Simulation summary

hexagonal MnPtGa in P63/mmc | r²SCAN+rVV10 | volume: 14.9 Å³ per atom [expt.: volume 15.08 Å³/atom (diffraction)]